Q: What does vdW-DF give for CuBr2 [No. 164]?
A: The magnetic moment per atom is 0.3 μ_B/atom.

Q: What does HSE03 give for ZrCr3N4 [Cmmm] (remark: not the ground state)?
A: The magnetic moment per atom is 1.1 μ_B/atom.

Q: What does r²SCAN give for B2 CoSi?
A: The magnetic moment per atom is 0.5 μ_B/atom.

Task: estimate the GGA-PBE result for PtFeMn [No. 8].
Answer: magnetic moment per atom 0.0 μ_B/atom

Task: estimate the PBE+U result for MnTi9O20 [No. 12].
Answer: magnetic moment per atom 0.1 μ_B/atom

Task: estimate the PW91 result for FeNi [No. 166].
Answer: magnetic moment per atom 1.6 μ_B/atom
In the lab, Fe0.5Ni0.5 (alloy, Fm-3m) shows a saturation moment per atom of 1.65 μB (magnetisation).

Task: estimate the r²SCAN result for AgNi [P4/mmm].
Answer: magnetic moment per atom 0.2 μ_B/atom

Task: estimate the r²SCAN result for BiFeRu2 [No. 225] (using the Ru2FeSn cell parameters).
Answer: magnetic moment per atom 1.2 μ_B/atom

Task: estimate the GGA-PBE result for AlRhCo2 [No. 71].
Answer: magnetic moment per atom 0.9 μ_B/atom

Q: What does PBE+U give for PbNi7O12 [No. 148]?
A: The magnetic moment per atom is 0.4 μ_B/atom.

Q: What does GGA-PBEsol give for FePt2Au [P4/mmm] (remark: not the ground state)?
A: The magnetic moment per atom is 1.0 μ_B/atom.

Task: estimate the GGA-PBE result for MnMoN [No. 15].
Answer: magnetic moment per atom 0.3 μ_B/atom

Task: estimate the LDA result for TiPS3 [No. 148] (+1% (0001) biaxial strain).
Answer: magnetic moment per atom 0.1 μ_B/atom

Q: What does HSE06 give for Cr4InAuS8 [No. 216] (magnetic moments reversed on every other (001) plane)?
A: The magnetic moment per atom is 0.0 μ_B/atom.

Q: What does AM05 give for SrCaRu2O6 [Imm2]?
A: The magnetic moment per atom is 0.2 μ_B/atom.

Task: estimate the WC result for MoCuN2 [No. 194].
Answer: magnetic moment per atom 0.0 μ_B/atom